First-principles data

[PBE0] AgBiPCl (space group Pmn21), uniaxial strain ε = +1.5% along [100]: computed energy band gap = 1.56 eV
[GFN1-xTB (tight binding)] SnSi5Ge6 (space group Pmm2): computed energy band gap = 0.29 eV
[DFT (LDA)] MnZnS2 (space group Cm), (010) in-plane biaxial strain of +1%: computed energy band gap = 0.77 eV
[DFT-PBEsol] Sc3Ga2AlN6 (space group Cm): computed energy band gap = 1.00 eV
[hybrid DFT (HSE06)] LiPtO6Cl (space group P312): computed energy band gap = 2.53 eV
[DFT (LDA)] monoclinic GaAlO3, [001], [010] shear strain component = +2.25%: computed energy band gap = 3.36 eV; vs observed: GaAlO3 (alloy, R-3c): band gap 6.45 eV (film, XPS energy-loss onset)
[DFT-PBEsol] Hf3CrN4 (space group C2/m): computed energy band gap = 0.00 eV
[DFT-PBE] HfVSe2Te2, isolated sheet, uniaxial strain of -2% parallel to the shortest primitive vector: computed energy band gap = 0.00 eV
[PBE+D3(BJ)] ReNbMo2S8 (space group P-6m2): computed energy band gap = 0.00 eV
[optB86b-vdW] BaHg (space group Pm-3m), (001) in-plane biaxial strain of +1%: computed energy band gap = 0.00 eV; vs observed: unstrained BaHg (CsCl type, Pm-3m): band gap 0 eV (a metal, no gap)
[DFT-PBEsol] V3Sb7 (space group Im-3m): computed energy band gap = 0.00 eV
[HSE06@PBE] CuAu-ordered Al0.5Ga0.5As (space group P-4m2): computed energy band gap = 1.55 eV
[HSE06@PBE] antifluorite Li2S (space group Fm-3m), +2% biaxial strain in the (001) plane, other dimensions held: computed energy band gap = 4.23 eV
[SCAN] chalcopyrite-type zinc tin antimonide, at a pressure of 2 GPa: computed energy band gap = 0.00 eV; vs observed: ZnSnSb2 (chalcopyrite, I-42d) at ambient pressure: band gap 0.4 eV
[GW (G₀W₀@PBE)] wurtzite ZnO (space group P63mc): computed energy band gap = 2.04 eV; vs observed: band gap 3.44 eV (0 K)
[HSE06@PBE] Tl2SiF6 (thallium hexafluorosilicate) (space group Fm-3m), (111) in-plane biaxial strain of -1%: computed energy band gap = 6.02 eV
[vdW-DF-C09] TiSiN2O (space group Cc), at a pressure of 8 GPa: computed energy band gap = 2.36 eV
[DFT-PBE] C2Ge5Si5 (space group Pm): computed energy band gap = 0.00 eV
[PBE+D3] ordered Ge0.5Si0.5O2 (space group Cmmm), uniaxial strain ε = -0.8% along [100]: computed energy band gap = 2.57 eV
[hybrid DFT (HSE06)] AlB2N2P (space group Cm): computed energy band gap = 2.26 eV
[PBE0@PBE] Sn2GeSi3N8 (space group Pm), -3% biaxial strain in the (001) plane: computed energy band gap = 3.87 eV
[GW (G₀W₀@PBE)] cubic cadmium selenide (space group F-43m): computed energy band gap = 1.13 eV; vs observed: band gap 1.7 eV (sphalerite, 300 K, direct)
[WC] SrFeO2 (space group P4/mmm), +0.8% biaxial strain in the (001) plane: computed energy band gap = 0.00 eV
[DFT-PBE] MgSnZn2O4 (space group P-42m), uniaxial strain ε = +1.6% along [001]: computed energy band gap = 0.76 eV
[PBE0@PBE] cubic perovskite potassium cadmium fluoride, at a pressure of 6 GPa: computed energy band gap = 5.86 eV
[HSE06@PBE] Li2TaNbO6 (space group P4/m), at a pressure of 2 GPa: computed energy band gap = 3.94 eV
[DFT-PBEsol] Ga4Se3Te3 (space group C2), on the lattice of Sc4Se3Te3: computed energy band gap = 0.00 eV
[DFT (r2SCAN)] Ba2CuSe3 (space group P-6), at a pressure of 3 GPa: computed energy band gap = 0.00 eV
[GW (G₀W₀@PBE)] SrPbBr4 (space group P4/nmm): computed energy band gap = 3.82 eV
[DFT-PBEsol] Zr2Ta3N5 (space group R-3m), at 20 GPa: computed energy band gap = 0.00 eV
[DFT (LDA)] Ti2IrCo2Al (space group Amm2): computed energy band gap = 0.00 eV
[HSE03] Sr4ZrSn3O12 (space group Pmmm), at a pressure of 2 GPa: computed energy band gap = 3.67 eV